Calculated properties

Formula, Space group, measured, Functional, Bulk modulus [GPa]
CoZrO3, R3c, -, SevenNet-0 (machine-learned potential), 146
ZrPtS4, P-3m1, -, MACE-MPA-0+D3(BJ) (machine-learned potential), 43
PbLaNi2S6, Fm-3m, -, PET-OMat-S (machine-learned potential), 86
Y3AlN4, Pm-3m, -, SevenNet-l3i5 (machine-learned potential), 159
MgO, Fm-3m, "bulk modulus = 160 GPa (NaCl-type cubic, powder, 300 K, synchrotron XRD in diamond-anvil cell)", DFT (PBE), 145
Fe3Rh3AsP2, Pm, -, MACE-MPA-0 (machine-learned potential), 187
Ba2TiPbO6, Fm-3m, -, SevenNet-l3i5 (machine-learned potential), 137
AuAlGa, F-43m, -, DFT (r2SCAN), 109
Cs2AgGaF6, Fm-3m, -, DFT (PBE), 46
L10 PtPd, -, -, PET-OMAD-S (machine-learned potential), 238
Ti2TaMoAl12, P4/mmm, -, PET-OMat-S (machine-learned potential), 115
SnGeSi2O8, C2/m, -, SevenNet-0 (machine-learned potential), 240